{"formula": "ordered Zr₀.₅Hf₀.₅Se₂", "sg": "No. 10", "xc": "r2SCAN+D3(BJ)", "crystal density [g/cm^3]": 6.407, "⟨d_NN⟩ [Å]": 2.667, "unit cell dimension a [Å]": 6.184, "lattice constant b [Å]": 3.764, "c-axis length [Å]": 6.520, "interaxial angle β in the conventional cell [degrees]": 90.01}
{"formula": "TiS₂ (titanium disulphide)", "sg": "No. 205", "xc": "rev-vdW-DF2", "mean atomic volume [Å³/atom]": 17.8, "measured": "TiS2 (C2/m): volume 39.12 Å³/atom (diffraction)"}
{"formula": "InGa₃Al₃As₇", "sg": "No. 160", "case": "on the lattice of InGa3Al3P7", "xc": "r2SCAN meta-GGA", "⟨d_NN⟩ [Å]": 2.378, "⟨d_NN⟩ (As site, 4-fold coordination) [Å]": 2.396}
{"formula": "Sr3PtIn3Sn2", "sg": "P-62m", "case": "+1% uniaxial strain along [0001], other dimensions held", "xc": "mBEEF", "N(E) within ~0.2 eV of E_F [states/eV per atom]": 0.371}
{"formula": "ordered BaCd₀.₅Zn₀.₅OS", "sg": "No. 156", "xc": "HSEsol", "calculated E_g^dir [eV]": 3.128}
{"formula": "CF₃I", "sg": "No. 64", "case": "at 1 GPa", "xc": "r2SCAN+rVV10", "electron effective mass [m₀]": 6.78}
{"formula": "AgNSiO", "sg": "No. 63", "xc": "r2SCAN+rVV10", "calculated bandgap energy [eV]": 0.00}
{"formula": "Sr2HfSe4", "sg": "P21/m", "xc": "r2SCAN meta-GGA", "heat of formation [eV atom⁻¹]": -1.92}
{"formula": "CsAsH₄", "sg": "No. 5", "xc": "DFT (PBEsol)", "remark": "without LO-TO splitting", "highest phonon wavenumber at q = 0 (without LO–TO splitting) [cm-1]": 2054}
{"formula": "Ba₂CdF₆", "sg": "No. 139", "case": "on the lattice of Ba2MgF6", "xc": "DFT (PBEsol)", "compression modulus [GPa]": 98}
{"formula": "Ti2IrSi2", "sg": "P4/mbm", "xc": "optB88-vdW", "N(E) within ~0.2 eV of E_F [states/eV per atom]": 0.546}
{"formula": "InGa4N5", "sg": "Cm", "case": "at 3 GPa", "xc": "r2SCAN meta-GGA", "hole effective mass (harmonic mean over directions) [m₀]": 0.370}
{"formula": "CsRbSn₂O₃", "sg": "No. 166", "xc": "MACE-MPA-0+D3(BJ) (machine-learned potential)", "isotropic shear modulus μ (Hill approximation) [GPa]": 15.86, "E_VRH [GPa]": 37.81, "elastic stiffness coefficient c11 [GPa]": 67.59, "elastic stiffness coefficient c12 [GPa]": 18.94, "elastic stiffness coefficient c13 [GPa]": 1.63, "elastic stiffness coefficient c33 [GPa]": 28.08}
{"formula": "Pb₃Be₃S₂Se₄", "sg": "No. 8", "xc": "r2SCAN meta-GGA", "hole effective mass (harmonic mean over directions) [m₀]": 0.613, "median of the energy distribution of optical transitions [eV]": 4.831}
{"formula": "K2GeF6", "sg": "P-3m1", "xc": "DFT (PBEsol)", "ε(0)": 7.5}
{"formula": "tetragonal calcium titanium trioxide", "sg": "No. 140", "case": "-3% biaxial strain in the (001) plane", "xc": "r2SCAN meta-GGA", "E_strained − E_unstrained [meV/atom]": 23.16, "average in-plane normal stress (+ tensile, − compressive) [GPa]": -11.18}
{"formula": "Mg5Zr3", "sg": "I4/mmm", "case": "-3% biaxial strain in the (001) plane", "xc": "r2SCAN meta-GGA", "strain perpendicular to the (001) plane [%]": 3.580}
{"formula": "Ag₂ZnAsSeS₃", "sg": "No. 8", "case": "Cm order with 67% unlike pairs", "xc": "HSE06 hybrid DFT", "remark": "doubtful: the cells may differ in a second way, such as a distortion that only some of them made, so their differences needn't come from the stated change", "calculated bandgap energy [eV]": 0.00}
{"formula": "K₂AuCuSe₂", "sg": "No. 12", "xc": "SG4", "electron effective mass [m₀]": 0.36}
{"formula": "Pb₃Fe₂O₄Cl₂", "sg": "No. 139", "xc": "BEEF-vdW", "remark": "doubtful: it includes the strain energy of another functional's geometry", "heat of formation [eV atom⁻¹]": -1.09}
{"formula": "PbSn2ZnTe4", "sg": "Pmm2", "case": "at 1.5 GPa", "xc": "r2SCAN meta-GGA", "mean atomic volume [Å³/atom]": 30.4}
{"formula": "Au₇AgCuSn₃", "sg": "No. 44", "case": "+1.2% uniaxial strain along [010]", "xc": "HSE06 hybrid DFT", "calculated bandgap energy [eV]": 0.00}
{"formula": "fergusonite lutetium orthoniobate", "sg": "No. 15", "case": "-2% uniaxial strain along [010]", "xc": "r2SCAN+SOC", "mean atomic volume [Å³/atom]": 11.7}
{"formula": "Ag₂ZnCl₄", "sg": "No. 39", "xc": "DFT (PBEsol)", "electron effective mass [m₀]": 0.35}